First-principles data

Calculations on LaLu3Se4F4 in Imm2 (on the lattice of LaLu3S4F4) with GGA-PBEsol (remark: without LO-TO splitting) yield a maximum zone-center phonon frequency (no LO-TO splitting) of 414 cm-1.
With PET-OMAD-S+D3(BJ) (machine-learned potential), we obtain for SnCl3 in C2/m (at 2 GPa) (remark: doubtful: the cells may differ in a second way, such as a distortion that only some of them made, so their differences needn't come from the stated change; without LO-TO splitting) a maximum zone-center phonon frequency (no LO-TO splitting) of 381 cm-1.
With PET-OMAD-S (machine-learned potential), we obtain for PtRh in R-3m (remark: without LO-TO splitting) a maximum zone-center phonon frequency (no LO-TO splitting) of 225 cm-1.
With PET-OMat-S (machine-learned potential), we obtain for La2AuAg3 in Pmm2 (at 4 GPa) (remark: without LO-TO splitting) a maximum zone-center phonon frequency (no LO-TO splitting) of 168 cm-1.
With GGA-PBEsol, we obtain for GaHf3Ni6Zn2 in Immm (remark: without LO-TO splitting) a maximum zone-center phonon frequency (no LO-TO splitting) of 211 cm-1.
With GGA-PBEsol, we obtain for tetragonal scheelite BiO4V in I41/a (uniaxial [001] strain of +2%, laterally clamped) (remark: without LO-TO splitting) a maximum zone-center phonon frequency (no LO-TO splitting) of 802 cm-1. Experiment gives unstrained BiO4V (monoclinic, C2/c) a highest zone-centre phonon of 825 cm⁻¹ (powder, Raman spectroscopy).
Calculations on F6Ge4S in R3 (P = 1.5 GPa) with SevenNet-l3i5+D3(BJ) (machine-learned potential) (remark: without LO-TO splitting) yield a maximum zone-center phonon frequency (no LO-TO splitting) of 413 cm-1.
With MACE-MPA-0 (machine-learned potential), we obtain for La2AgIn3 in P3m1 (at 1.5 GPa) (remark: without LO-TO splitting) a maximum zone-center phonon frequency (no LO-TO splitting) of 153 cm-1.
With vdW-DF-C09, we obtain for F6NiSn in R-3 (remark: doubtful: it relaxed to a cell whose proportions differ from the given one's by over 8%; without LO-TO splitting) a maximum zone-center phonon frequency (no LO-TO splitting) of 535 cm-1.
With SevenNet-0+D3(BJ) (machine-learned potential), we obtain for AgF6KTi in P312 (remark: without LO-TO splitting) a maximum zone-center phonon frequency (no LO-TO splitting) of 555 cm-1.
Calculations on NbV4W in F-43m (keeping the MnWV4 lattice) with MACE-MPA-0 (machine-learned potential) (remark: without LO-TO splitting) yield a maximum zone-center phonon frequency (no LO-TO splitting) of 308 cm-1.
With HSE06 hybrid DFT, we obtain for Ga3IrSr in I4mm (remark: without LO-TO splitting) a maximum zone-center phonon frequency (no LO-TO splitting) of 220 cm-1.
With GGA-PBEsol, we obtain for KAgSe in P4/nmm (+1.8% shear strain between [001] and [110]) (remark: without LO-TO splitting) a maximum zone-center phonon frequency (no LO-TO splitting) of 149 cm-1.
Calculations on CSiTi2 MAX phase with PET-OMAD-S (machine-learned potential) (remark: without LO-TO splitting) yield a maximum zone-center phonon frequency (no LO-TO splitting) of 649 cm-1.
With AM05, we obtain for pyrochlore O7Sc2Si2 in Fd-3m (P = 8 GPa) (remark: without LO-TO splitting) a maximum zone-center phonon frequency (no LO-TO splitting) of 894 cm-1.
Calculations on IrMgZn in Imma with GGA-PBEsol (remark: without LO-TO splitting) yield a maximum zone-center phonon frequency (no LO-TO splitting) of 330 cm-1.
With GGA-PBEsol, we obtain for ordered Mg0.5Hg0.5Se0.75Te0.25 in R3m (remark: without LO-TO splitting) a maximum zone-center phonon frequency (no LO-TO splitting) of 302 cm-1.
Calculations on ordered Sn0.5Ge0.5O2 in I-4m2 (biaxial ε_∥ = -1%, (001) plane) with r2SCAN meta-GGA (remark: without LO-TO splitting) yield a maximum zone-center phonon frequency (no LO-TO splitting) of 841 cm-1.
With PET-MAD-S 1.6 (machine-learned potential), we obtain for ordered Cd0.75Mg0.25Se0.75Te0.25 in P3m1 (remark: without LO-TO splitting) a maximum zone-center phonon frequency (no LO-TO splitting) of 304 cm-1.
With r2SCAN meta-GGA, we obtain for F2Lu2OSe in R-3m (biaxial ε_∥ = +1%, (11-20) plane) (remark: without LO-TO splitting) a maximum zone-center phonon frequency (no LO-TO splitting) of 536 cm-1.
With GGA-PBEsol, we obtain for Ge2N4Si in Fd-3m (biaxial ε_∥ = +2%, (111) plane) (remark: without LO-TO splitting) a maximum zone-center phonon frequency (no LO-TO splitting) of 816 cm-1.
Calculations on MoPd8 in I4/mmm with PET-OMat-S (machine-learned potential) (remark: without LO-TO splitting) yield a maximum zone-center phonon frequency (no LO-TO splitting) of 204 cm-1.
Calculations on Br2O2Sr2Zn in C2/m with GGA-PBEsol (remark: without LO-TO splitting) yield a maximum zone-center phonon frequency (no LO-TO splitting) of 687 cm-1.
With PET-OMAD-S (machine-learned potential), we obtain for Ag2GaSnSr in Imm2 (remark: without LO-TO splitting) a maximum zone-center phonon frequency (no LO-TO splitting) of 199 cm-1.
With PET-OMAD-S (machine-learned potential), we obtain for In2Te in Cmcm (biaxial ε_∥ = -2%, (100) plane) (remark: without LO-TO splitting) a maximum zone-center phonon frequency (no LO-TO splitting) of 128 cm-1.
Calculations on C7Ge4Si in P3m1 with r2SCAN meta-GGA (remark: without LO-TO splitting) yield a maximum zone-center phonon frequency (no LO-TO splitting) of 1175 cm-1.
Calculations on Ag2Cu2InSn in I4mm (keeping the Pd2Cu2InSn lattice) with HSE06 hybrid DFT (remark: without LO-TO splitting) yield a maximum zone-center phonon frequency (no LO-TO splitting) of 216 cm-1.
Calculations on BaO2Rh in Cmcm with GGA-PBEsol (remark: without LO-TO splitting) yield a maximum zone-center phonon frequency (no LO-TO splitting) of 586 cm-1.
With GAM, we obtain for Mg6NPSb2 in Fm-3m (remark: without LO-TO splitting) a maximum zone-center phonon frequency (no LO-TO splitting) of 450 cm-1.
With HSE06 hybrid DFT, we obtain for Zr8MgAl in P4/m (remark: without LO-TO splitting) a maximum zone-center phonon frequency (no LO-TO splitting) of 266 cm-1.
With DFT-LDA, we obtain for Hf2SiGeO8 in I-4m2 (remark: without LO-TO splitting) a maximum zone-center phonon frequency (no LO-TO splitting) of 997 cm-1.
With HSE06 hybrid DFT, we obtain for Ag3CaGa in I4mm (remark: without LO-TO splitting) a maximum zone-center phonon frequency (no LO-TO splitting) of 197 cm-1.